{"formula": "SnTeS4", "sg": "P-1", "case": "+0.5% biaxial strain in the (100) plane", "xc": "GW (G0W0@r²SCAN)", "computed minimum vertical band gap [eV]": 1.527}
{"formula": "BaVCl6", "sg": "R-3", "xc": "PBEsol", "crystal density [g/cm3]": 3.551, "mean NN distance [Å]": 2.409, "a-axis lattice constant [Å]": 8.999, "lattice parameter c [Å]": 8.019, "Cl-site bond distance averaged over the first neighbor shell [Å]": 2.290}
{"formula": "Hf3V2C4N", "sg": "R3m", "xc": "rMS-RPBEl", "average DOS within approximately ±0.2 eV of the Fermi level [states/eV per atom]": 0.296}
{"formula": "Mg3HfTi2Ag6", "sg": "Cmmm", "case": "-1% uniaxial strain along [100]", "xc": "HSE06", "computed bandgap energy [eV]": 0.0}
{"formula": "MnFe", "sg": "P-3m1", "xc": "r²SCAN", "V/N [A^3/atom]": 10}
{"formula": "C10H16N2O8Pd", "sg": "P1", "case": "at 1.5 GPa", "xc": "r²SCAN+rVV10", "V/N [A^3/atom]": 8, "measured": "C10H16N2O8Pd (P1) at ambient pressure: volume 8.65 Å³/atom (200 K, diffraction)"}
{"formula": "HfIrPd", "sg": "Cmcm", "xc": "PBEsol", "minimum optical phonon frequency ω_min at the Γ point (imaginary modes negative) [cm⁻¹]": 40.29}
{"formula": "Sc2Nb2Fe2SiGe3", "sg": "Cm", "case": "+0.75% biaxial strain in the (100) plane", "xc": "r²SCAN", "average DOS within approximately ±0.2 eV of the Fermi level [states/eV per atom]": 0.652, "elastic strain energy [meV atom⁻¹]": 1.481, "avg. in-plane stress (+ = tension) [GPa]": 1.947}
{"formula": "Ti2NbB4", "sg": "Immm", "xc": "RPA@r²SCAN", "enthalpy of formation [eV per atom]": -0.9}
{"formula": "C3H6N8", "sg": "P-1", "case": "at 2 GPa", "xc": "HSE06+D3(BJ)", "remark": "doubtful", "hole conductivity effective mass (directional harmonic mean) [m_0]": 2.667}
{"formula": "Sc2Sb4O8BrCl", "sg": "I4/mmm", "xc": "AM05", "enthalpy of formation [eV per atom]": -2.0}
{"formula": "Ga4P3Bi", "sg": "I-42m", "xc": "PET-OMat-S (machine-learned potential)", "minimum optical phonon frequency ω_min at the Γ point (imaginary modes negative) [cm⁻¹]": 70.09}
{"formula": "Sn3PbO8", "sg": "Pm", "xc": "revTPSS", "median optical transition energy [eV]": 6.077}
{"formula": "Y2CoPt", "sg": "P4/mmm", "case": "on the lattice of Y2CoNi", "xc": "PBEsol", "average DOS within approximately ±0.2 eV of the Fermi level [states/eV per atom]": 0.572, "average Fermi velocity [10⁵ m/s]": 4.921, "spin polarization P close to the Fermi level [%]": -10.14, "shear modulus (VRH average) [GPa]": 46.93, "E_Hill [GPa]": 125.8, "second-order elastic constant C11 [GPa]": 193.3}
{"formula": "C22H18O2", "sg": "P-1", "case": "at 1 GPa", "xc": "HSE06+D3(BJ)", "remark": "doubtful: the cell isn't fully relaxed", "computed bandgap energy [eV]": 3.2}
{"formula": "Hf2Zr2Al3", "sg": "P6/mmm", "case": "+1% biaxial strain in the (0001) plane", "xc": "PBEsol", "average DOS within approximately ±0.2 eV of the Fermi level [states/eV per atom]": 0.524, "elastic strain energy [meV atom⁻¹]": 2.655, "avg. in-plane stress (+ = tension) [GPa]": 2.368}